{"formula": "Sr5CaAg4Zn2", "sg": "C2/m", "case": "at 4 GPa", "xc": "HSE06", "calculated band gap [eV]": 0.00}
{"formula": "L12 MnPt3", "sg": "Pm-3m", "case": "+2% biaxial strain in the (111) plane", "xc": "SCAN", "atomic volume [A^3/atom]": 14.8, "measured": "unstrained MnPt3 (Pm-3m): volume 14.80 Å³/atom (diffraction)"}
{"formula": "CaMnBr6", "sg": "C2", "xc": "HSE06", "maximum atom-resolved spin moment [μB]": 3.580}
{"formula": "Bi2STeBr2", "sg": "P3m1", "case": "fixed Bi2STeCl2 cell", "xc": "HSE06+D3", "mean nearest-neighbor separation [Å]": 2.915, "average distance from the Br site to its 3 nearest neighbors [Å]": 3.047}